{"formula": "tetragonal BaWO4", "xc": "r2SCAN+D4", "C33 [GPa]": 87.3, "C44 [GPa]": 29.3, "C66 [GPa]": 37.9}
{"formula": "K3CdB5O10", "sg": "P21/c", "xc": "DFT (LDA)", "remark": "it relaxed far from the starting structure", "volume [A^3/atom]": 13, "expt.": "volume 13.75 Å³/atom (296 K, diffraction)"}
{"formula": "HfAg", "sg": "P4/nmm", "xc": "SCAN", "volume [A^3/atom]": 19}
{"formula": "antifluorite Rb2O", "sg": "Fm-3m", "case": "on the r2SCAN+rVV10 structure", "xc": "diffusion Monte Carlo", "cohesive energy per atom [eV atom⁻¹]": 2.54, "expt.": "cohesive energy 2.56 eV per atom (atomization enthalpy at 298 K, from measured heats, thermochemical cycle)"}
{"formula": "hexagonal Ni2P", "xc": "r2SCAN+D3", "heat of formation [eV atom⁻¹]": -0.5, "expt.": "formation enthalpy -44 kcal/mol (298 K)"}
{"formula": "wolframite-type MgWO4", "sg": "P2/c", "xc": "r2SCANh", "cell parameter a [Å]": 4.676, "b [Å]": 5.670, "c [Å]": 4.910, "interaxial angle β [degrees]": 90.54, "expt.": "a = 4.689, b = 5.675, c = 4.929 Å (on the paper's own axes)"}
{"formula": "BiO(IO3)", "sg": "Pca21", "xc": "BEEF-vdW", "volume [A^3/atom]": 16, "expt.": "volume 14.96 Å³/atom (296 K, diffraction)"}
{"formula": "ThSi2-type USi2", "xc": "r2SCAN0", "remark": "in its own antiferromagnetic order", "magnetic moment [μB/atom]": 0.0}
{"formula": "alpha-CsPbCl3", "xc": "DFT-PBE", "cell parameter a [Å]": 5.735, "expt.": "a = 5.605 Å (diffraction)"}
{"formula": "Cs2ZnSn3Se8", "sg": "P212121", "case": "on the r2SCAN+rVV10 structure", "xc": "GLLB-SC", "calculated bandgap energy [eV]": 2.3, "expt.": "band gap 2.12 eV (orthorhombic)"}
{"formula": "zinc-blende InP", "sg": "F-43m", "xc": "vdW-DF-cx", "B0 [GPa]": 65, "expt.": "bulk modulus 72.5 GPa"}
{"formula": "cubic Co3O4", "xc": "DFT (LDA)", "shear modulus of a randomly oriented polycrystal [GPa]": 83.7, "E (polycrystalline average) [GPa]": 226, "orientation-averaged Poisson's ratio": 0.352, "C11 [GPa]": 367, "C12 [GPa]": 199, "C13 [GPa]": 199, "expt.": "shear modulus 83.7 GPa (polycrystal, 295 K, resonant ultrasound spectroscopy), Young's modulus 219 GPa (polycrystal, 295 K, resonant ultrasound spectroscopy), Poisson's ratio 0.308 (polycrystal, 295 K, resonant ultrasound spectroscopy)"}
{"formula": "dimorphite (As4S3)", "xc": "r2SCAN+rVV10", "C33 [GPa]": 16.1, "C44 [GPa]": 8.7, "C66 [GPa]": 8.1}
{"formula": "LaCuOSe", "sg": "P4/nmm", "xc": "r2SCAN+D3", "heat of formation [eV atom⁻¹]": -2.2}
{"formula": "Sr-åkermanite (Sr2MgSi2O7)", "sg": "P-421m", "case": "on the r2SCAN structure", "xc": "DFT-HSE06", "calculated smallest direct gap [eV]": 6.62}
{"formula": "CdCl2", "sg": "R-3m", "xc": "vdW-DF-cx", "cell parameter a [Å]": 3.822, "c [Å]": 17.851, "expt.": "a = 3.854 Å (CdCl2 type)"}
{"formula": "D022 TiAl3", "xc": "DFT-r2SCAN", "cohesive energy per atom [eV atom⁻¹]": 4.30}
{"formula": "NaBaP3O9", "sg": "P212121", "xc": "optB86b-vdW", "volume [A^3/atom]": 14, "expt.": "volume 14.02 Å³/atom (diffraction)"}
{"formula": "rocksalt SrSe", "sg": "Fm-3m", "xc": "DFT-PBEsol", "cell parameter a [Å]": 6.198, "expt.": "a = 6.23 Å (cF8)"}
{"formula": "MnNb2O6", "sg": "Pbcn", "case": "on the r2SCAN+D3 structure", "xc": "DFT-HSE06", "remark": "on the structure from r²SCAN+D3", "high-frequency relative permittivity": 4.96}
{"formula": "perovskite KZnF3", "sg": "Pm-3m", "xc": "revPBE+D3", "cell parameter a [Å]": 4.128, "expt.": "a = 4.055 Å (cubic perovskite, X-ray diffraction)"}
{"formula": "hcp Cd", "sg": "P63/mmc", "xc": "DFT-r2SCAN", "shear modulus of a randomly oriented polycrystal [GPa]": 23.1, "E (polycrystalline average) [GPa]": 59.7, "orientation-averaged Poisson's ratio": 0.291, "C11 [GPa]": 127, "C12 [GPa]": 47.5, "C13 [GPa]": 32.4, "expt.": "shear modulus 24 GPa (hexagonal), Young's modulus 62 GPa (polycrystal, 298 K), Poisson's ratio 0.3 (293 K, isotropic solid), C11 121 GPa (hexagonal, single crystal, 293 K, isothermal), C12 39.72 GPa (single crystal, 300 K), C13 40.53 GPa (single crystal, 300 K)"}
{"formula": "diamond (C)", "xc": "B3LYP", "shear modulus of a randomly oriented polycrystal [GPa]": 546, "E (polycrystalline average) [GPa]": 1161, "orientation-averaged Poisson's ratio": 0.0638, "C11 [GPa]": 1107, "C12 [GPa]": 112, "C13 [GPa]": 112, "expt.": "shear modulus 535.7 GPa (diamond), Young's modulus 1141 GPa (diamond, natural diamond), Poisson's ratio 0.07 (diamond, indenter), C11 1079 GPa (diamond, single crystal, 298 K), C12 125 GPa (cubic, single crystal)"}
{"formula": "ZnWO4", "sg": "P2/c", "xc": "MS2", "longitudinal sound speed [km/s]": 5.36, "transverse acoustic velocity [km/s]": 2.59, "T_Debye [K]": 387}
{"formula": "m-Li2ZrO3", "xc": "r2SCANh", "cell parameter a [Å]": 5.364, "b [Å]": 9.010, "c [Å]": 5.390, "interaxial angle β [degrees]": 112.14, "expt.": "a = 5.427, b = 9.031, c = 5.423 Å (powder X-ray diffraction, on the paper's own axes)"}
{"formula": "LuCo3B2", "sg": "P6/mmm", "xc": "DFT-r2SCAN", "heat of formation [eV atom⁻¹]": -0.4}
{"formula": "gamma-Si3N4", "sg": "Fd-3m", "xc": "DFT-HSE06", "heat of formation [eV atom⁻¹]": -1.0, "expt.": "formation enthalpy -776 kJ/mol (powder, oxide melt drop solution calorimetry)"}
{"formula": "InTe", "sg": "Fm-3m", "xc": "DFT-r2SCAN", "heat of formation [eV atom⁻¹]": -0.4, "expt.": "InTe (I4/mcm): formation enthalpy -71.2 kJ/mol (298.15 K, direct synthesis in a calorimetric bomb)"}
{"formula": "CeSi", "sg": "Pnma", "xc": "rVV10", "magnetic moment [μB/atom]": 0.5, "expt.": "saturation moment per atom 0.875 μB (orthorhombic FeB-type, single crystal)"}
{"formula": "bromargyrite (AgBr)", "xc": "r2SCAN-L", "volume [A^3/atom]": 25, "expt.": "volume 24.04 Å³/atom (diffraction)"}
{"formula": "BaGa4Se7", "sg": "Pc", "xc": "r2SCAN+D3", "cell parameter a [Å]": 7.647, "b [Å]": 6.525, "c [Å]": 14.720, "interaxial angle β [degrees]": 121.07, "expt.": "a = 7.625, b = 6.511, c = 14.702 Å (X-ray diffraction, on the paper's own axes)"}
{"formula": "chalcopyrite AgGaSe2", "sg": "I-42d", "xc": "revTPSS", "calculated smallest direct gap [eV]": 0.48, "expt.": "band gap 1.7 eV (optical absorption edge)"}